formula; space group; system; theory; remark; computed band gap [eV]; experimental value
Bi2InSbTe6; R3m; +1.2% biaxial strain in the (0001) plane; PBE+D3(BJ); doubtful: the gap is so narrow that the bands may be crossed or inverted; 0.0; -
PbGeC₂; P-4m2; -1% uniaxial strain parallel to [110]; HSE06@PBE; -; 1.1; -
PbSiS₄; I-4; in the GeSiS₄ lattice; GW (G0W0@PBE); -; 1.3; -
ZrTiS3Se; P3m1; +3.6% shear strain between [1-100] and [0001]; r2SCAN+rVV10; -; 0.2; -
Hf₂ZrS₆; R-3; -; PBE0@PBE; -; 2.4; -
aluminum sulfide; R-3c; biaxial ε_∥ = +2%, (0001) plane; HSE06@PBE; -; 3.4; unstrained Al2S3 (α, P61): band gap 4.1 eV (300 K)
Li₈HfO₆; R-3; under an applied pressure of 9 GPa; WC; -; 5.5; -
MgHgZn₂Te₄; P-4m2; -0.75% uniaxial strain parallel to [100]; HSE06 hybrid DFT; -; 1.4; -
Au₃Ag₂In₂Sb₃; C2/m; in the Au₃Ag₂In₂Bi₃ lattice; DFT (PBEsol); -; 0.0; -
rock-salt ZrN; Fm-3m; +0.75% uniaxial strain along [001]; rev-vdW-DF2; -; 0.0; unstrained ZrN (NaCl type, Fm-3m): band gap 0 eV (a metal, no gap)
MgZn₂O₃; Imm2; biaxial ε_∥ = +1%, (001) plane; HSE06@PBE; -; 3.1; MgZn2O3 (alloy, P63mc): band gap 3.99 eV (film, optical transmission)
Al4GeSiS10; Pmn21; -; DFT (PBE); -; 1.9; -
Na3PAs2I2; Fmm2; -; HSE06 hybrid DFT; -; 1.7; -
zirconium nitride chloride; -; nanosheet; HSE06@PBE; -; 3.1; -
ordered Ge₀.₂₅Si₀.₇₅O₂; Pmmm; -1% uniaxial strain parallel to [001]; RPBE; -; 4.1; -
CsRbLi4I6; C2/m; -; HSE06@PBE; -; 4.5; -